With PBE, we obtain for Co2 O5 Sr2 (P4/mmm) (AFM stacking of FM (100) layers) a volume of 13 Å³ per atom. Experiment gives Co2 O5 Sr2 (Ima2) a volume of 13.36 Å³/atom (diffraction).

Calculations on cubic barium titanate (Pm-3m) (-1.2% uniaxial strain parallel to [110]) with r2SCAN (remark: doubtful: the result may have an error that comes from the set-up or the analysis) yield a mean electron mass of 0.64 electron masses. In the lab, unstrained BaTiO3 (phase not stated) shows an electron mass of 10 m_e (smallest effective mass, slightly oxygen-deficient).

Calculations on pseudocubic cadmium indium selenide (+0.5% isotropic strain within the (001) plane) with LDA yield a mean electron mass of 0.10 electron masses. When unstrained CdIn2Se4 (α, P-42m) is measured, the electron mass is 0.15 m_e (300 K, thermoelectric power).

With PBEsol, we obtain for yttrium orthoaluminate (R-3c) (+0.5% isotropic strain within the (0001) plane) a lowest optical phonon at the zone centre (negative if imaginary) of 32.83 cm⁻¹.